Compound	Symmetry	System	experiment	Theory	Remark	Result
Y2B2O4SeS	Cm	-	-	HSE06	-	Se–neighbour distance averaged over the 5 closest atoms 2.928 Å; S–neighbour distance averaged over the 5 closest atoms 2.875 Å
Zr3WSSe7	Pm	-	-	LDA	-	DOS within ~0.4 eV of E_F 0.509 states/eV per atom
tetragonal ZrY2N3	I4/mmm	-	-	GGA-PBEsol	-	E_form -1.92 eV atom⁻¹
tetragonal Al2Mn3Fe	P4/mmm	-	-	HSE06	-	computed band gap 0.00 eV
trigonal In2Zr3Lu	P-3m1	-	-	LDA	-	volume per atom 21.7 Å3/atom
trigonal SnLiRbCl6	P312	-	-	PET-OMat-S (machine-learned potential)	-	volume per atom 31.3 Å3/atom
orthorhombic Pd2Ta	Cmcm	(001)-plane biaxial strain: +1.6%	-	HISS+SOC	doubtful	computed band gap 0.00 eV
trigonal Cd3Mg3S5Se	P3m1	-	-	PET-OMAD-S (machine-learned potential)	-	softest optical mode frequency at q = 0 (negative if unstable) 27.80 cm^-1; average lattice thermal conductivity at 300 K 7.349 W/(m·K); lattice contribution to the thermal conductivity normal to the c axis at 300 K 8.960 W/(m·K); lattice thermal conductivity parallel to c (300 K) 4.127 W/(m·K); average κ_L at 300 K (isotopically pure) 7.621 W/(m·K)
orthorhombic BiSnCaBa	Pmmm	-	-	HSE06	-	DOS within ~0.4 eV of E_F 0.431 states/eV per atom; largest normal-mode wavenumber at the simulation cell's Brillouin-zone center 148.8 cm^-1
CsRb2InBr2Cl2	P2/m	-	-	r²SCAN+rVV10	-	volume per atom 38.5 Å3/atom
Cs2HgClBr3	Immm	+1% biaxial strain in the (100) plane, other dimensions held	-	r²SCAN	-	elastic strain energy 0.895 meV/atom; mean biaxial stress (tension positive) 0.354 GPa
hexagonal Au5Sc	P-62m	-	-	rev-vdW-DF2	-	E_form -0.42 eV atom⁻¹
orthorhombic ordered Ge0.25Si0.75	Pmma	ε_[100] = -1%, uniaxial	-	LDA	-	volume per atom 20.2 Å3/atom
AlB3P2As2	Cmm2	on the lattice of AlB3P2Sb2	-	PET-OMat-S (machine-learned potential)	-	softest optical mode frequency at q = 0 (negative if unstable) 152.3 cm^-1
tetragonal ZnAuRhZr	I-4m2	-	-	TM	doubtful: the average over energy may be far from the value at the Fermi level itself, and can even change the other way	DOS within ~0.2 eV of E_F 0.617 states/eV per atom
triclinic ordered BaSn0.25Ge0.75O3	P1	-	-	GGA-PBEsol	-	hole effective mass m_h* harmonically averaged over directions 2.812 m_0; Voigt–Reuss–Hill shear modulus 23.20 GPa; E_Hill 61.07 GPa; largest normal-mode wavenumber at the simulation cell's Brillouin-zone center 770.8 cm^-1; energy of mixing ΔE_mix (reference states: BaGeO3 and BaSnO3, both in space group P212121) 13.14 meV/atom; isotropic Poisson ratio (VRH) 0.316
hexagonal NiZrGe	P63mc	-	-	r²SCAN	-	DOS within ~0.2 eV of E_F 0.248 states/eV per atom; isotropically averaged Drude plasma energy 1.570 eV; Drude plasma frequency for light polarized in the basal plane 1.759 eV; unscreened plasma frequency along c 1.099 eV; ⟨ρλ⟩ (orientational average) 60.11 10⁻¹⁶ Ω m²; in-plane ρ_0 × λ (⊥ c) 59.92 10⁻¹⁶ Ω m²
tetragonal Au3HgTa4Zr4	I4mm	-	-	r²SCAN	-	volume per atom 19.4 Å3/atom
cubic GaBa3O	Pm-3m	-	-	TPSS	-	DOS within ~0.2 eV of E_F 0.976 states/eV per atom
β-tungstic oxide	Pbcn	ε_[100] = -0.5%, uniaxial	unstrained WO3 (phase not stated): band gap 2.7 eV (indirect, approximate)	BEEF-vdW	-	computed band gap 1.57 eV
NaHClBr	Cm	-0.75% biaxial strain in the (100) plane	-	GGA-PBEsol	-	softest optical mode frequency at q = 0 (negative if unstable) 72.45 cm^-1; ε_∞ (isotropic average) 2.583; direction-averaged n(0) 1.607
GeS2	I-42d	-	-	HSE06	-	computed lowest direct band-gap energy E_dir 3.923 eV
rhombohedral InTlO2	R-3m	-	-	HSE06	-	computed band gap 1.42 eV
cubic Fe3Ge	Pm-3m	-	ordered moment 2.2 μB (for Fe, magnetization and Mossbauer spectroscopy)	r²SCAN	-	DOS within ~0.2 eV of E_F 0.396 states/eV per atom; Fermi-surface average of v_F 5.269 10⁵ m/s; electron spin polarization in an energy window around E_F 8.80 %; maximum spin magnetic moment on a single atom 2.728 μB